{"formula": "InAs4O6I", "sg": "P6/mmm", "xc": "HSE", "calculated bandgap energy [eV]": 3.63}
{"formula": "BaBiO2Cl", "sg": "Cmcm", "xc": "HSE", "calculated bandgap energy [eV]": 4.37, "observed": "band gap = 3.71 eV (powder, UV-vis diffuse reflectance)"}
{"formula": "GeS", "sg": "Pca21", "xc": "HSE", "calculated bandgap energy [eV]": 1.27, "observed": "GeS (Pnma): band gap = 1.59 eV (single crystal, room-temperature absorption)"}
{"formula": "NbIO6", "sg": "R-3", "xc": "HSE", "calculated bandgap energy [eV]": 3.23}
{"formula": "LiIr", "sg": "P-6m2", "xc": "GGA-PBE", "calculated bandgap energy [eV]": 0.00}
{"formula": "Sc4O4SeS", "sg": "P-6m2", "xc": "HSE", "calculated bandgap energy [eV]": 2.19}
{"formula": "BaPdH", "sg": "P21/c", "xc": "r²SCAN", "calculated bandgap energy [eV]": 0.00}
{"formula": "Cs5GdO4", "sg": "Pmmn", "xc": "r²SCAN", "calculated bandgap energy [eV]": 1.98}
{"formula": "SrCrO4", "sg": "P21/c", "xc": "HSE", "calculated bandgap energy [eV]": 4.27, "observed": "band gap = 2.44 eV (powder, UV-visible diffuse reflectance)"}
{"formula": "LaCoSi", "sg": "P4/nmm", "xc": "GGA-PBEsol", "calculated bandgap energy [eV]": 0.00}
{"formula": "PbCu2O2", "sg": "C2/c", "xc": "HSE", "calculated bandgap energy [eV]": 1.59, "observed": "band gap = 1.7 eV (powder, optical measurement)"}
{"formula": "Th3N2S2F2", "sg": "I-4m2", "xc": "HSE", "calculated bandgap energy [eV]": 2.24}
{"formula": "ZnAl2Se4", "sg": "I-4", "xc": "an optimally tuned hybrid with spin-orbit coupling", "calculated bandgap energy [eV]": 3.92, "observed": "band gap = 3.52 eV (13 K, optical energy gap)"}
{"formula": "CuGeI3", "sg": "P-3m1", "xc": "HSE", "calculated bandgap energy [eV]": 2.33}
{"formula": "NbS2I2", "sg": "P-1", "xc": "HSE", "calculated bandgap energy [eV]": 2.19}
{"formula": "Ba3O(OH)4", "sg": "R-3m", "xc": "vdW-DF-cx", "calculated bandgap energy [eV]": 3.18}
{"formula": "MoO3", "sg": "Ima2", "xc": "HSE", "calculated bandgap energy [eV]": 3.22, "observed": "MoO3 (Pnma): band gap = 2.9 eV"}
{"formula": "Sm4N2Se3", "sg": "C2/m", "xc": "HSE", "remark": "4f levels left out", "calculated bandgap energy [eV]": 2.07}
{"formula": "Rb4SiO4", "sg": "P42/nmc", "xc": "HSE", "calculated bandgap energy [eV]": 4.73}
{"formula": "Au2WTe4", "sg": "I-42m", "xc": "HSE", "calculated bandgap energy [eV]": 0.66}
{"formula": "PbCdBr3", "sg": "R-3", "xc": "DD-RSH-CAM with spin-orbit coupling", "calculated bandgap energy [eV]": 2.04}
{"formula": "Cu2ZrBr6", "sg": "C2", "xc": "HSE", "calculated bandgap energy [eV]": 2.80}
{"formula": "HgCl2", "sg": "P-3m1", "xc": "HSE", "calculated bandgap energy [eV]": 3.21, "observed": "HgCl2 (Pnma): band gap = 4.4 eV"}
{"formula": "SnS2Cl2", "sg": "P21/c", "xc": "HSE06+D3", "calculated bandgap energy [eV]": 2.49}
{"formula": "YSb2O4Cl", "sg": "P4/mmm", "xc": "an optimally tuned hybrid with spin-orbit coupling", "calculated bandgap energy [eV]": 2.04}
{"formula": "6R-PbI2", "xc": "rev-vdW-DF2", "calculated bandgap energy [eV]": 2.16, "observed": "PbI2 (hexagonal, P-3m1): band gap = 2.3 eV (300 K, direct)"}
{"formula": "Ga9Al7O24", "sg": "Pm", "xc": "HSE", "calculated bandgap energy [eV]": 5.00}
{"formula": "TaTeF2", "sg": "Immm", "xc": "HSE06+D3", "calculated bandgap energy [eV]": 1.41}
{"formula": "Bi2AcO4I", "sg": "P4/mmm", "xc": "HSE", "calculated bandgap energy [eV]": 1.95}
{"formula": "CaZnF4", "sg": "I41/a", "xc": "HSE", "calculated bandgap energy [eV]": 7.75}
{"formula": "3R-LaCuO2", "xc": "HSE", "calculated bandgap energy [eV]": 3.88}
{"formula": "BaIn2O4", "sg": "P21/m", "xc": "HSE", "calculated bandgap energy [eV]": 3.71, "observed": "BaIn2O4 (monoclinic, P21/c): band gap = 2.8 eV (powder, diffuse reflectance)"}